Calculated properties

NaAuSn (Pnma, orthorhombic) by DFT (r2SCAN) -> volume per atom 23 Å3/atom; vs measured: volume = 22.83 Å³/atom (diffraction)
Sr$_2$CoPtO$_6$ (P$\bar{1}$, triclinic) by r2SCAN+U -> volume per atom 12 Å3/atom
RhTiRuSe$_4$ (Cm, monoclinic) by DFT (r2SCAN) -> volume per atom 18 Å3/atom
RbKSnBr4 (I4mm) by r2SCAN+rVV10 -> volume per atom 39 Å3/atom
Mo$_2$O$_5$ (I$\bar{4}$, tetragonal) by r2SCAN+U -> volume per atom 14 Å3/atom
Zr$_2$CoPt$_9$ (P4/mmm, tetragonal) by DFT (r2SCAN) -> volume per atom 16 Å3/atom
Ti$_6$NbMn$_2$ (C2/m, monoclinic) by DFT (r2SCAN) -> volume per atom 15 Å3/atom
YZr$_5$In$_6$ (Immm, orthorhombic) by DFT (r2SCAN) -> volume per atom 23 Å3/atom
La$_2$Ni$_2$Sb (P4/mbm, tetragonal) by DFT (r2SCAN) -> volume per atom 22 Å3/atom
La$_4$Rh$_2$Zn$_5$ (P2/m, monoclinic) by DFT (r2SCAN) -> volume per atom 24 Å3/atom
Tl4Ce3S8 (R-3m) by r2SCAN+rVV10 -> volume per atom 31 Å3/atom
Ca$_3$Pd$_4$Bi$_2$As$_2$ (P$\bar{3}$m1, trigonal) by DFT (r2SCAN) -> volume per atom 22 Å3/atom
Mn$_2$Rh$_5$AlB$_2$ (P4/mbm, tetragonal) by DFT (r2SCAN) -> volume per atom 12 Å3/atom
Sc$_3$AlC$_4$ (Immm, orthorhombic) by DFT (r2SCAN) -> volume per atom 12 Å3/atom
CaRh$_5$Sb$_2$ (Immm, orthorhombic) by DFT (r2SCAN) -> volume per atom 18 Å3/atom
MnAlO$_3$ (P$\bar{1}$, triclinic) by r2SCAN+U -> volume per atom 9 Å3/atom